Computed values

[PBE0@PBE] PbFCl-type SrFCl, +3% axial strain in the [100] direction: calculated Eg^dir = 8.124 eV
[RPBE] N2 Nb1 Ti1 (P-6m2) (remark: doubtful: it includes the strain energy of another functional's geometry): heat of formation = -1.20 eV/atom
[PBE+D3(BJ)] Bi1 Sb1 Te4 (Pmn21): volumetric mass density = 7.418 g/cm³, average distance from each atom to its closest neighbor = 3.049 Å, cell length a = 4.147 Å, cell parameter along the b axis = 7.370 Å, unit-cell parameter c = 12.32 Å, average nearest-neighbor distance at the 6-coordinate Sb site = 3.047 Å
[EDIP (force field)] 2H-SiC, starting from the wurtzite structure: V/N = 10.4 Å3/atom; vs experimental value: volume 10.34 Å³/atom (diffraction)